DFT results

Task: estimate the r2SCAN+SOC result for the La-Y-Ag compound LaYAg2 (space group Fm-3m, #225) (remark: doubtful: it includes the strain energy of another functional's geometry).
Answer: energy of formation -0.29 eV per atom

Task: estimate the WC result for the Hf-Ti-W compound Hf3Ti2W (space group Cmmm, #65).
Answer: energy of formation 0.09 eV per atom

Task: estimate the r²SCAN result for Hg2OS (space group I-42d, #122).
Answer: energy of formation -0.20 eV per atom

Q: What does TM give for CdSnAsSb (space group I212121, #24) (remark: doubtful: it includes the strain energy of another functional's geometry)?
A: The energy of formation is 0.01 eV per atom.

Q: What does LDA give for ordered LiYI0.5Br3.5 (space group Cm, #8) (remark: doubtful: it includes the strain energy of another functional's geometry)?
A: The energy of formation is -2.09 eV per atom.

Task: estimate the LAK result for CsHg2TlTe2Se2 (space group C2, #5).
Answer: energy of formation -0.39 eV per atom

Task: estimate the HSE result for Ti2MoNi (space group P4/mmm) (remark: doubtful: it includes the strain energy of another functional's geometry).
Answer: energy of formation -0.24 eV per atom

Q: What does optB86b-vdW give for a 2D slab of tin zinc oxide (Sn2ZnO3) (space group Pmmn, #59) (1 layer) (remark: doubtful: it includes the strain energy of another functional's geometry)?
A: The energy of formation is -1.27 eV per atom.

Q: What does r²SCAN give for beryllium cadmium selenide (BeCd3Se4) (space group P-43m, #215)?
A: The energy of formation is -0.76 eV per atom.

Task: estimate the PET-MAD-S 1.6 (machine-learned potential) result for Bi3Te2Se2 (space group C2/m, #12).
Answer: energy of formation -0.29 eV per atom

Task: estimate the PET-OMat-S (machine-learned potential) result for ordered Sn0.25Ge0.75S0.5Te0.125Se0.375 (space group Cm, #8).
Answer: energy of formation -0.24 eV per atom

Task: estimate the SevenNet-l3i5 (machine-learned potential) result for HgAlGa3Sb4Te (space group Pm, #6).
Answer: energy of formation -0.15 eV per atom

Task: estimate the rev-vdW-DF2 result for W3S2Te2Se2 (space group Imm2, #44).
Answer: energy of formation -0.47 eV per atom

Task: estimate the r2SCAN+D3(BJ)-ATM result for the Mg-Pd-Sn compound Mg2PdSn2 (space group I41/amd, #141).
Answer: energy of formation -0.41 eV per atom

Task: estimate the r2SCAN+SOC result for the Mg-Pt compound Mg2Pt (space group I4/mcm, #140).
Answer: energy of formation -0.72 eV per atom
Measurements on it find a formation enthalpy of -195.6 kJ/mol (powder, 298 K, solution calorimetry in tin).

Task: estimate the GGA-PBEsol result for the Fe-Co-Ni compound Fe3Co3Ni4 (space group P3m1, #156).
Answer: energy of formation 0.02 eV per atom

Task: estimate the GGA-PBEsol result for stannite Cu2HgSnSe4 (space group I-42m, #121).
Answer: energy of formation -0.27 eV per atom

Task: estimate the PET-OMat-S+D3(BJ) (machine-learned potential) result for demicheleite-(Cl) (bismuth thiochloride).
Answer: energy of formation -0.86 eV per atom
In the lab, it shows a formation enthalpy of -208 kJ/mol (give or take 0.023, at 298 K, from decomposition pressures).

Q: What does r²SCAN give for palladium zinc boride (Pd6Zn2B) (space group Fm-3m, #225)?
A: The energy of formation is -0.42 eV per atom.

Task: estimate the vdW-DF2 result for stannite-type Cu2HgSiTe4.
Answer: energy of formation -0.07 eV per atom

Task: estimate the GGA-PBEsol result for ordered Cd0.5Hg0.5S0.75Se0.25 (space group Pm, #6).
Answer: energy of formation -0.39 eV per atom

Q: What does r2SCAN+D4 give for sodium magnesium antimonide (NaMgSb) (space group P4/nmm, #129) (remark: doubtful: it includes the strain energy of another functional's geometry)?
A: The energy of formation is -0.65 eV per atom.

Task: estimate the r²SCAN result for La3CeCu2O8 (space group Amm2) (remark: doubtful: it includes the strain energy of another functional's geometry).
Answer: energy of formation -3.00 eV per atom

Task: estimate the HSE result for the Mo-Pt-Pd-Ni compound MoPtPdNi (space group P4mm, #99) (remark: doubtful: it includes the strain energy of another functional's geometry).
Answer: energy of formation -0.11 eV per atom